Benchmark for Cd(C4H3O2N2)Cl·H2O (P21/c)

Volume: lab: 11.52 Å³/atom (293 K, diffraction) | calculated: r2SCAN+rVV10 11 Å³/atom